Computed values

With vdW-DF-cx, we obtain for a neutral titanium vacancy defect (v_Ti) in 1T-titanium disulfide in P-3m1, no. 164 ((0001)-oriented, in-plane biaxial strain of +1.5%, supercell size 27 atoms) a density of states within about 0.4 eV of the Fermi energy of 0.397 states/eV per atom.
With PBE, we obtain for Zn3CdS2Se2 in Fmm2 a cell volume per atom of 23.2 A^3/atom.
With PET-MAD-S 1.6 (machine-learned potential), we obtain for a (110)-oriented surface of barium disilicide (BaSi2) in I41/amd, no. 141 (d_slab = 6.6 Å) a surface formation energy of 0.57 J m⁻².
With r2SCAN+rVV10, we obtain for ZrSnSe4 in C2/m, no. 12 a density of states within about 0.2 eV of the Fermi energy of 0.181 states/eV per atom.
With rev-vdW-DF2, we obtain for a 2D form of magnesium chloride (MgCl2) in Pmma, no. 51 (3-layer) an electron effective mass m* of 0.36 mₑ.
Calculations on the (100) surface of Cu2CoO3 in Pmmn (5.7 Å film) with PBE (remark: not the ground state) yield a calculated E_gap of 0.00 eV. As measured, Cu2CoO3 (Pmmn) has a band gap of 1.34 eV (nanostructure, diffuse reflectance).
With PBE, we obtain for boron incorporated on the zinc sublattice in Mg3O5Zn2 in Immm, No. 71 (1 out of 10) a substitution energy E_sub of 1.42 eV.
Calculations on a (010)-oriented surface of NbSn2 in Fddd, no. 70 (d_slab = 7.4 Å) with PBEsol yield a mean nearest-neighbour distance of 2.811 angstrom, a separation of the film's two opposite outermost atomic planes of 6.008 angstrom and a min. internuclear distance of 2.743 angstrom.